DFT results

Formula & Symmetry & System & measured & Method & Remark & Result \\
\hline
ordered TiTe$_{0.25}$S$_{0.75}$ & P$\bar{6}$m2 & sheared by +1.5% between the [1$\bar{1}$00] and [11$\bar{2}$0] axes & - & MACE-MPA-0 (machine-learned potential) & - & energy relative to the unstrained cell 0.675 meV/atom; shear stress 0.891 GPa \\
Ga$_2$NP & P3m1 & (0001)-plane biaxial strain: +3% & - & PET-OMAD-S (machine-learned potential) & - & volume 16 Å³ per atom \\
TaW$_2$MoSe$_8$ & Pmm2 & - & - & GFN1-xTB (tight binding) & - & volume 19 Å³ per atom \\
CuO & P42/mmc & - & - & PBEsol & - & lowest optical phonon at the zone centre (negative if imaginary) 167.2 cm⁻¹ \\
NaMnO$_2$ & P$\bar{1}$ & pressurized to 4.5 GPa & NaMnO2 (P-1) at ambient pressure: ordered moment = 2.92 μB (for Mn, neutron powder diffraction) & WC & - & largest spin moment on one atom 3.539 μB \\
SiGe & Pmna & -1% biaxial strain in the (001) plane & - & PBEsol & - & energy relative to the unstrained cell 2.079 meV/atom; mean in-plane stress, positive in tension -1.543 GPa \\
Cd2AsI & P3m1 & - & - & r2SCAN+D3(BJ) & - & calculated band gap 0.2 eV \\
TiNiSi4 & F222 & - & - & PW91 & doubtful: it includes the strain energy of another functional's geometry & energy of formation -0.2 eV per atom \\
GeSnO3 & Amm2 & at 7.5 GPa & - & PET-OMat-S (machine-learned potential) & - & volume 13 Å³ per atom \\
Ge3Si3N8 & C2 & -3% biaxial strain in the (100) plane, other dimensions held & - & PBE & - & calculated band gap 3.5 eV \\
Bi$_2$RuFeO$_6$ & R3 & - & - & PBE & not the ground state; doubtful & net moment 0.4 μB per atom \\
Sn2BiTaO6 & I4/m & - & - & HSE06@PBE & - & calculated smallest direct gap 2.692 eV \\
PbSi$_3$C$_2$Ge$_2$ & Cmm2 & - & - & r2SCAN+rVV10 & - & density of states within about 0.2 eV of the Fermi level 0.254 states/eV per atom \\
CoPdSi$_2$ & P2$_1$ & - & - & SevenNet-0 (machine-learned potential) & - & energy of formation -0.5 eV per atom \\
PtAu & Pm-3m & - & - & EAM (force field) & - & volume 17 Å³ per atom \\
BaPbHf$_2$O$_6$ & Pmm2 & - & - & r2SCAN & doubtful: it includes the strain energy of another functional's geometry & energy of formation -3.3 eV per atom \\
Tl$_4$O$_3$ & - & two-dimensional (2D) nanosheet, -2% in-plane biaxial strain & - & PBEsol & - & mean distance to the nearest neighbour 2.357 Å; height between the outermost atoms 7.577 Å; shortest distance from O to its first shell of neighbours 2.260 Å; longest distance from O to its first shell of neighbours 2.767 Å \\
InScAl$_2$Sb$_4$ & Pmm2 & - & - & PBE & doubtful: it includes the strain energy of another functional's geometry & energy of formation -0.2 eV per atom \\
ordered Hf$_{0.4}$Zr$_{0.2}$Ti$_{0.4}$N & R3m & (0001)-plane biaxial strain: +1.5% & - & PET-OMat-S (machine-learned potential) & - & energy relative to the unstrained cell 6.438 meV/atom; mean in-plane stress, positive in tension 6.176 GPa \\
Mo$_2$Ag$_2$Cu & I4mm & - & - & SevenNet-l3i5 (machine-learned potential) & - & shear modulus (Hill average) 38.46 GPa; Young's modulus (Hill average) 107.5 GPa; elastic constant C11 237.7 GPa; elastic constant C12 152.4 GPa; elastic constant C13 145.5 GPa; elastic constant C33 217.2 GPa \\
PdCu5Sn2 & Pm & -1% uniaxial strain along [100] & - & r2SCAN & - & lattice constant a 4.726 Å; lattice constant b 4.397 Å; lattice constant c 5.530 Å; density 9.561 g/cm³; mean distance to the nearest neighbour 2.626 Å; shortest distance from Cu to its first shell of neighbours 2.569 Å \\
Cu & Fm$\bar{3}$m & - & - & SCAN & - & density of states within about 0.2 eV of the Fermi level 0.284 states/eV per atom; mean Fermi velocity 11.44 10⁵ m/s \\
KZn2BO3Cl2 & R32 & +1.6% biaxial strain in the (0001) plane & - & HSE06@PBE & - & calculated smallest direct gap 6.000 eV \\
Sn4Ge3C & P-43m & at 3 GPa & - & SevenNet-0 (machine-learned potential) & - & volume 24 Å³ per atom \\
Mg2CdZnO4 & P4mm & - & - & MACE-MPA-0 (machine-learned potential) & - & elastic constant C44 57.98 GPa \\
Al4Te2SeS & P3m1 & on the lattice of Ga4Te2SeS & - & PBE+D3(BJ) & - & mean distance to the nearest neighbour 2.520 Å; mean distance from the Al site to its 4 nearest neighbours 2.543 Å \\
TiVO4 & I-4m2 & started as F222 & - & LDA & doubtful: it includes the strain energy of another functional's geometry & energy of formation -3.1 eV per atom \\
ordered Si$_{0.5}$Ge$_{0.2}$Sn$_{0.3}$ & R3m & (0001)-plane biaxial strain: -1.5% & - & PET-OMAD-S (machine-learned potential) & - & energy relative to the unstrained cell 3.711 meV/atom; mean in-plane stress, positive in tension -1.656 GPa \\
4H-SiC & P63mc & +0.8% uniaxial strain along [1-100] & - & PW91 & - & energy relative to the unstrained cell 0.922 meV/atom; uniaxial stress, positive in tension 3.672 GPa \\
rock-salt GaN & Fm-3m & - & GaN (P63mc): volume = 11.52 Å³/atom (diffraction) & PBE & - & volume 10 Å³ per atom \\
ordered Ta$_{0.5}$Nb$_{0.5}$P & R$\bar{3}$m & cell parameters taken from TaNbAs$_2$ & - & optB86b-vdW & - & density of states within about 0.2 eV of the Fermi level 0.894 states/eV per atom \\
fluorite-type PtGa2 & Fm-3m & +0.8% biaxial strain in the (001) plane & - & PBE & without LO-TO splitting & top optical phonon 167 cm⁻¹ \\